Calculated properties

At the r²SCAN level, VMo3N4 (P-3m1) (+1% biaxial strain parallel to (0001)) shows a unit-cell parameter a of 2.863 Å, a length of lattice vector c of 11.09 Å, a theoretical density of 8.325 g/cm3, a mean nearest-neighbour distance of 2.142 Å, a smallest first-neighbour distance of vanadium of 2.112 Å and a maximum distance from V to its first-shell neighbors of 2.112 Å. According to PBE+U, Ca3Fe2MnO8 (P21) has a unit-cell parameter a of 5.528 Å, a b of 5.454 Å, a length of lattice vector c of 11.18 Å and a conventional-cell β of 90.20 deg. At the GGA-PBEsol level, Ni2Cu3 (I4/mmm) (+2% uniaxial strain along [110]) shows a unit-cell parameter a of 2.498 Å, a length of lattice vector c of 17.53 Å, a theoretical density of 9.353 g/cm3, a mean nearest-neighbour distance of 2.460 Å, a smallest first-neighbour distance of copper of 2.458 Å and a maximum distance from Cu to its first-shell neighbors of 2.542 Å. At the GGA-PBE level, ZnSnO3 (R3c) (-0.75% uniaxial strain along [0001]) shows a unit-cell parameter a of 5.360 Å, a length of lattice vector c of 14.12 Å, a theoretical density of 6.583 g/cm3, a mean nearest-neighbour distance of 2.033 Å, a smallest first-neighbour distance of zinc of 2.023 Å and a maximum distance from Zn to its first-shell neighbors of 2.023 Å. As measured, unstrained ZnSnO3 (R3c) has a = 5.262, c = 14.003 Å (powder). According to GGA-PBEsol, Co2PtNi2 (R3m) has a unit-cell parameter a of 2.563 Å, a length of lattice vector c of 30.65 Å, a theoretical density of 12.30 g/cm3, a mean nearest-neighbour distance of 2.458 Å, a smallest first-neighbour distance of platinum of 2.563 Å and a maximum distance from Pt to its first-shell neighbors of 2.656 Å. At the GGA-PBEsol level, Si2N2O (Cmc21) (pressure: 10 GPa) shows a unit-cell parameter a of 8.699 Å, a b of 5.290 Å, a length of lattice vector c of 4.741 Å, a theoretical density of 3.050 g/cm3, a mean nearest-neighbour distance of 1.658 Å and a smallest first-neighbour distance of oxygen of 1.625 Å. In experiments on Si2N2O (Cmc21), a = 8.871, b = 5.491, c = 4.85 Å (diffraction, on the paper's own axes). In experiments on Si2N2O (sinoite, Cmc21) at ambient pressure, the density is 2.84 g/cm³ (calculated density). At the GGA-PBE level, ScSbO4 (Cmmm) shows a unit-cell parameter a of 6.667 Å, a b of 6.975 Å, a length of lattice vector c of 3.166 Å, a theoretical density of 5.205 g/cm3, a mean nearest-neighbour distance of 2.020 Å and a smallest first-neighbour distance of oxygen of 1.976 Å. According to GGA-PBE, Hf5ZrN6 (P-6m2) has a unit-cell parameter a of 3.156 Å, a length of lattice vector c of 16.35 Å, a theoretical density of 12.57 g/cm3, a mean nearest-neighbour distance of 2.271 Å, a smallest first-neighbour distance of zirconium of 2.296 Å and a maximum distance from Zr to its first-shell neighbors of 2.296 Å. At the GGA-PBE level, Mg6SnZnSe8 (C2/m) shows a unit-cell parameter a of 13.66 Å, a b of 7.877 Å, a length of lattice vector c of 6.829 Å, a theoretical density of 4.612 g/cm3, a mean nearest-neighbour distance of 2.746 Å and a conventional-cell β of 109.5 deg. According to GGA-PBE, TiNb2CN2 (I4mm) (uniaxial strain ε = -0.8% along [001]) has a unit-cell parameter a of 3.115 Å, a length of lattice vector c of 13.06 Å, a theoretical density of 7.175 g/cm3, a mean nearest-neighbour distance of 2.141 Å, a smallest first-neighbour distance of niobium of 2.172 Å and a maximum distance from Nb to its first-shell neighbors of 2.253 Å. According to GGA-PBE, Cd3CoSe2S2 (Amm2) (NM calculation) has a unit-cell parameter a of 4.140 Å, a b of 8.407 Å, a length of lattice vector c of 11.41 Å, a theoretical density of 5.171 g/cm3 and a mean nearest-neighbour distance of 2.418 Å. According to rev-vdW-DF2, Mo4SeTe7 (Pm) (-1.6% biaxial strain in the (001) plane) has a unit-cell parameter a of 5.971 Å, a b of 3.448 Å, a length of lattice vector c of 14.10 Å, a theoretical density of 7.756 g/cm3, a mean nearest-neighbour distance of 2.675 Å and a smallest first-neighbour distance of selenium of 2.545 Å. According to GGA-PBE, CaPd2P2 (I4/mmm) has a unit-cell parameter a of 4.180 Å, a length of lattice vector c of 9.713 Å, a theoretical density of 6.161 g/cm3 and a mean nearest-neighbour distance of 2.498 Å. When it is measured, a = 4.138 Å (powder X-ray diffraction). According to GGA-PBE, TaWCr3Fe (P-3m1) has a unit-cell parameter a of 4.784 Å and a length of lattice vector c of 8.006 Å. At the GGA-PBEsol level, ZnTe (P63mc) shows a unit-cell parameter a of 4.279 Å, a length of lattice vector c of 21.02 Å, a theoretical density of 5.768 g/cm3 and a mean nearest-neighbour distance of 2.621 Å. In the lab, ZnTe (sphalerite, F-43m) shows a density of 5.68 g/cm³. At the r²SCAN level, VWSi4 (C2/m) shows a unit-cell parameter a of 8.395 Å, a b of 3.176 Å, a length of lattice vector c of 6.319 Å, a theoretical density of 7.384 g/cm3, a mean nearest-neighbour distance of 2.560 Å and a conventional-cell β of 112.1 deg.